DFT results

Formula  Space group  Theory  Remark  Result  experiment
Co2MnSi  Pm-3m  DFT-PBE  -  volume 11.2 Å3/atom  Co2MnSi (Fm-3m): volume 11.09 Å³/atom (diffraction)
FeO  Immm  r2SCAN+U  the magnetic order is undecided  largest atom-resolved magnetic moment 3.45 μB; magnetisation μ0M 0.00 T  FeO (Fm-3m): ordered moment 4.03 μB (for Fe, for the composition Fe₀.₉₉O, at 8 K, by neutron diffraction, on a powder)
In2Ti3TeO12  P2  DFT (r2SCAN)  -  volume 11.4 Å3/atom  -
Sc2S3  Fddd  DD-r2SCANH  -  calculated band gap 2.23 eV  band gap 2.8 eV